First-principles data

Task: estimate the DFT (r2SCAN) result for NbFe3 intermetallic [No. 221] (same cell size and shape as VFe3).
Answer: DOS near EF (about ±0.2 eV) 0.861 states/eV per atom, mean Fermi velocity ⟨vF⟩ 2.589 10⁵ m/s, spin polarisation in the vicinity of the Fermi level -93.10 % and largest single-site spin moment (m_max) 1.992 Bohr magnetons

Q: What does hybrid DFT (HSE06) give for wurtzite InAs [P63mc] (+3% uniaxial strain along [0001], other dimensions held)?
A: The computed smallest direct gap is 0.233 eV.
Experimentally, InAs (wurtzite, P63mc) has a band gap of 0.48 eV (nanostructure, 10 K, polarized photocurrent spectroscopy).

Q: What does PET-MAD-S 1.6 (machine-learned potential) give for ordered Mg0.25Cd0.25Zn0.25Hg0.25Te [No. 25] (-2% axial strain in the [010] direction)?
A: The V/N is 33 Å3/atom.

Q: What does PBEsol0 give for SnGe5SeTe5 [Cm] (+3% uniaxial strain along [001]) (remark: doubtful: the cells may differ in a second way, such as a distortion that only some of them made, so their differences needn't come from the stated change)?
A: The computed bandgap energy is 1.3 eV.

Task: estimate the HSE06+D3(BJ) result for the platinum titanium niobium sulfide PtTiNb2S8 [No. 156] (at p = 3 GPa).
Answer: computed bandgap energy 0.0 eV

Task: estimate the r2SCAN+D3(BJ) result for ordered AlTe0.5Se0.5 [No. 187] (same cell size and shape as Ga2TeSe).
Answer: computed bandgap energy 1.1 eV

Q: What does DFT-LDA give for an atomically thin sheet of tungsten molybdenum rhenium sulfide WMo2ReS8 (-1% uniaxial strain along the shortest lattice vector)?
A: The DOS near EF (about ±0.2 eV) is 0.448 states/eV per atom.

Task: estimate the GLLB-SC result for C6Al2Cl10N2S4 [No. 2] (at p = 1 GPa) (remark: doubtful).
Answer: directional harmonic mean hole mass ⟨1/mh*⟩⁻¹ 4.211 m₀

Q: What does optB88-vdW give for tetragonal Heusler Rh2MnSb?
A: The E_f is -0.2 eV per atom.

Q: What does hybrid DFT (HSE06) give for the thallium sodium sulfide Tl3NaS2 [No. 115]?
A: The computed bandgap energy is 0.0 eV.

Q: What does PBEsol+DMFT give for Hf3VCo4 intermetallic [No. 123] (-1% isotropic strain within the (001) plane)?
A: The largest local d moment surviving at long times in the paramagnet is 0.531 Bohr magnetons, the maximum instantaneous local moment of a d shell is 1.980 Bohr magnetons and the mass enhancement m*/m is 1.727.

Task: estimate the OFR2 result for CaLiGa3 [I-4m2] (-4.5% uniaxial strain along [100]).
Answer: DOS near EF (about ±0.2 eV) 0.346 states/eV per atom